First-principles data

Within r2SCAN meta-GGA, NaZnAl2N3 in Pbam is found to have a net magnetic moment μ of 0.0 μB/atom.

GaHfF7 in Fddd was studied in r²SCAN+rVV10, where its net magnetic moment μ equals 0.0 μB/atom.

Within r2SCAN meta-GGA, NbV2Ga in P4_2/mmc is found to have a G-modulus of 67 GPa and a modulus of elasticity of 174 GPa.

Within r²SCAN+U, FeCrO3 in Pnma is found to have a volume of 11 A^3/atom.

Within r2SCAN meta-GGA, β-germanium nitride in P6_3/m is found to have a D_calc of 5.27 g/cm^3, a decomposition energy (negative if stable) of -155 meV/atom and an E_coh of 4.56 eV per atom. In experiments on Ge3N4 (phase not stated), the density is 5.25 g/cm³ (300 K).

Within HSE06 hybrid DFT, R-manganese dioxide is found to have a theoretical min. direct gap of 3.07 eV. Experiment gives MnO2 (P42/mnm) a band gap of 0.26 eV (powder).

Within r2SCAN meta-GGA, Ti2ReIr in P4/mmm is found to have a volume of 15 A^3/atom.

NaF (sodium fluoride) in F-43m was studied in r2SCAN meta-GGA, where its volume equals 16 A^3/atom. When NaF (Fm-3m) is measured, the volume is 12.49 Å³/atom (341 K, diffraction).

Within r²SCAN+rVV10, Y2TaPdS6 in P2_1/c is found to have a volume of 20 A^3/atom.

Cr8B in Pmmn was studied in r2SCAN meta-GGA, where its E_form equals -0.1 eV per atom.

Mg3B2I12 in P-3 was studied in HSE06 hybrid DFT, where its theoretical energy band gap equals 3.7 eV.

Within the RPA on formation and cohesion (on r²SCAN's orbitals), MoRu3P2 in Pmc2_1 is found to have a cohesive energy in the random-phase approximation of 5.96 eV per atom and a formation energy E_f at the RPA level of -0.50 eV per atom.

Within r2SCAN meta-GGA, Mn3ReN4 in I222 is found to have a theoretical energy band gap of 0.0 eV.

PtAu2ZrO5 in Pnma was studied in r²SCAN+rVV10, where its volume equals 13 A^3/atom.

BaZnPtTe3 in Cmc2_1 was studied in r2SCAN meta-GGA, where its D_calc equals 7.16 g/cm^3, its decomposition energy (negative if stable) equals 85 meV/atom and its E_coh equals 3.63 eV per atom.

Within r2SCAN meta-GGA, FeNiSi in Pnma (non-spin-polarized) is found to have an E_form of -0.2 eV per atom.

InNbWN4 in P4/nmm was studied in r2SCAN meta-GGA, where its theoretical energy band gap equals 0.0 eV.

Mg2In3CrS8 in R-3m was studied in r2SCAN meta-GGA, where its E_form equals -1.1 eV per atom.

B5C2 in Cc was studied in HSE06 hybrid DFT, where its theoretical min. direct gap equals 3.85 eV.

Mn5Ge3C in P6_3/mcm was studied in r2SCAN meta-GGA, where its site magnetic moment (max.) equals 2.77 μ_B, its μ_0M_s equals 1.38 T, its abs(P(E_F)) equals 7 % and its energy of the lowest non-ferromagnetic order relative to the ferromagnetic state equals 11 meV per magnetic atom.

Within r2SCAN meta-GGA, Rb2SrBeH6 in P21 is found to have a volume of 16 A^3/atom.

Within r2SCAN meta-GGA, Ge2O3(TeO3) in Cm is found to have a volume of 11 A^3/atom.

Within r²SCAN+rVV10, BaIn2Ge2As2 in R-3m is found to have a G-modulus of 35 GPa and a modulus of elasticity of 87 GPa.

ScIrSbTe5 in C2/m was studied in r²SCAN+rVV10, where its D_calc equals 7.32 g/cm^3, its decomposition energy (negative if stable) equals 68 meV/atom, its E_coh equals 3.96 eV per atom and its N(E_F) equals 0.21 per eV per atom.